| formula | space group | experiment | method | cell volume per atom [Å³/atom] |
|---|---|---|---|---|
| rhombohedral zirconium carbide Zr₄C₃ | R-3m | - | SevenNet-l3i5 (machine-learned potential) | 15.0 |
| orthorhombic Ta | Cccm | Ta (P-421m): volume 18.44 Å³/atom (295 K, diffraction) | r²SCAN | 18.4 |